Computed values

NiCo₆In in No. 123, on the lattice of NiCo6Al by hybrid DFT (HSE06) -> density of states within about 0.2 eV of the Fermi level 0.268 states/eV per atom, spin polarisation near the Fermi level -31.98 %, largest spin moment on one atom 2.057 μB
Co₂Sn₃ in No. 164 by LDA (VWN) -> theoretical band gap 0.00 eV
FeCo₆Pd in No. 25 by hybrid DFT (HSE06) -> density of states within about 0.2 eV of the Fermi level 0.265 states/eV per atom, spin polarisation near the Fermi level -21.17 %, largest spin moment on one atom 3.289 μB
Pb₆IrO in No. 162 by hybrid DFT (HSE06) -> energy of formation -0.02 eV per atom
VTaNbN3 in P3m1 by PET-OMat-S (machine-learned potential) -> volume 10.3 Å³ per atom
Sc₃Ru₂Ga in No. 123, +2% biaxial strain in the (001) plane, other dimensions held by DFT-LDA -> density of states within about 0.2 eV of the Fermi level 0.516 states/eV per atom
CuAl₃P₂Se₂ in No. 115 by hybrid DFT (HSE06) -> bulk modulus 78 GPa
TaMnGaC in P-6m2 by PET-OMat-S (machine-learned potential) -> elastic constant C44 115.5 GPa, Poisson's ratio (Hill average) 0.245, longitudinal speed of sound in a polycrystal 5.311 km/s, transverse speed of sound in a polycrystal 3.088 km/s, elastic Debye temperature 435.6 K
FeMn₂Pt₃ in No. 156 by MACE-MPA-0 (machine-learned potential) (remark: not the ground state) -> energy of formation -0.13 eV per atom
C6H4BrNO3 in P21/c, at 1 GPa by PBE0 -> theoretical band gap 3.01 eV
Lu₂ScAlO₆ in No. 12, +3% uniaxial strain along [010] by MACE-MPA-0 (machine-learned potential) -> energy relative to the unstrained cell 7.248 meV/atom, uniaxial stress, positive in tension 6.859 GPa
MgIr₂Ga₂ in No. 127 by optB88-vdW -> energy of formation -0.47 eV per atom
Ta₂CrCu in No. 123 by PET-OMat-S (machine-learned potential) -> elastic constant C44 58.60 GPa, Poisson's ratio (Hill average) 0.353, longitudinal speed of sound in a polycrystal 4.643 km/s, transverse speed of sound in a polycrystal 2.211 km/s, elastic Debye temperature 300.0 K
NiHf in No. 221, on the lattice of NiTi by MACE-MPA-0 (machine-learned potential) -> longitudinal speed of sound in a polycrystal 4.812 km/s, transverse speed of sound in a polycrystal 1.899 km/s, elastic Debye temperature 267.6 K
TaNbAsN in No. 8 by DFT (PBEsol) -> energy of formation -0.77 eV per atom
Zr₃O in No. 182, at 15 GPa by TM -> density of states within about 0.2 eV of the Fermi level 0.597 states/eV per atom
PNO₂F₆ in No. 12, +1% biaxial strain in the (001) plane by BLYP+D3(BJ) -> energy relative to the unstrained cell 0.519 meV/atom, mean in-plane stress, positive in tension 0.637 GPa
CsGeSbCl₆ in No. 149 by DFT (r2SCAN) (remark: doubtful: the cell is unstable against strain in DFT) -> elastic constant C11 17.14 GPa, elastic constant C12 22.73 GPa, elastic constant C13 10.87 GPa, elastic constant C33 14.34 GPa, elastic constant C44 5.91 GPa
scandium sesquisulfide in No. 70, at 0.5 GPa by hybrid DFT (HSE06) -> volume 21.2 Å³ per atom
CuMnO2 in P-1, +1% biaxial strain in the (001) plane by DFT (PBEsol) -> largest spin moment on one atom 3.492 μB, energy relative to the unstrained cell 1.010 meV/atom, mean in-plane stress, positive in tension 1.734 GPa [measured: unstrained CuMnO2 (triclinic, magnetically ordered, P-1): ordered moment = 3.05 μB (powder, for Mn, earlier neutron diffraction)]
ScInS₂ in No. 194, +1% biaxial strain in the (10-10) plane, other dimensions held by DFT (PBEsol) (remark: doubtful) -> mean electron mass 0.39 electron masses
ordered Si₀.₂₅Ge₀.₇₅ in No. 156, +1.5% biaxial strain in the (0001) plane by DFT-LDA -> volume 21.7 Å³ per atom
lithium orthovanadate in No. 13 by DFT (PBEsol) -> hole mass (harmonic mean over directions) 1.341 m_e
InGeTe₃ in No. 148, -4.5% biaxial strain in the (0001) plane by PET-MAD-S 1.6+D3(BJ) (machine-learned potential) -> volume 29.3 Å³ per atom